When the barium cadmium antimonide BaCdSb (C2/m) is calculated with hybrid DFT (HSE06), the calculated direct band gap is 1.11 eV, the calculated band gap including spin-orbit coupling is 0.66 eV and the calculated smallest direct gap including spin–orbit coupling (SOC) is 1.06 eV.
We ran hybrid DFT (HSE06) on the cesium lead chloride Cs2PbCl6 (Fm-3m) and found that its calculated direct band gap is 2.43 eV, its calculated band gap including spin-orbit coupling is 2.44 eV and its calculated smallest direct gap including spin–orbit coupling (SOC) is 2.44 eV.
We ran hybrid DFT (HSE06) on C17H17ClO4 (P-1) and found that its calculated direct band gap is 3.29 eV and its calculated band gap including spin-orbit coupling is 3.29 eV.
Experiment gives GaSe (P63mc) a band gap of 2.3 eV (film, 3 layers, 77 K, scanning tunnelling spectroscopy) and a band gap of 3.0 eV (film, 2 layers, 77 K, scanning tunnelling spectroscopy). We ran GW (G0W0@r2SCAN) on delta-GaSe (P63mc) and found that its calculated direct band gap is 2.21 eV, its quasiparticle renormalization factor Z at the VBM is 0.78, its QP renormalization factor Z_CBM is 0.80, its calculated band gap including spin-orbit coupling is 2.19 eV and its calculated smallest direct gap including spin–orbit coupling (SOC) is 2.19 eV.
We ran hybrid DFT (HSE06) on the francium protactinium iodide Fr2PaI6 (Fm-3m) and found that its calculated direct band gap is 3.21 eV.
We ran hybrid DFT (HSE06) on the cesium tin bromide CsSn3Br7 (C2/m) and found that its calculated direct band gap is 2.67 eV, its calculated band gap including spin-orbit coupling is 2.46 eV and its calculated smallest direct gap including spin–orbit coupling (SOC) is 2.60 eV.
When roubaultite (Cu2U3O8(CO3)2(OH)2·4H2O) is calculated with hybrid DFT (HSE06), the calculated direct band gap is 3.92 eV and the calculated band gap including spin-orbit coupling is 3.75 eV.
We ran DFT (r2SCAN) on the lithium calcium ruthenium fluoride Li2CaRuF8 (Cmmm) and found that its calculated direct band gap is 1.12 eV.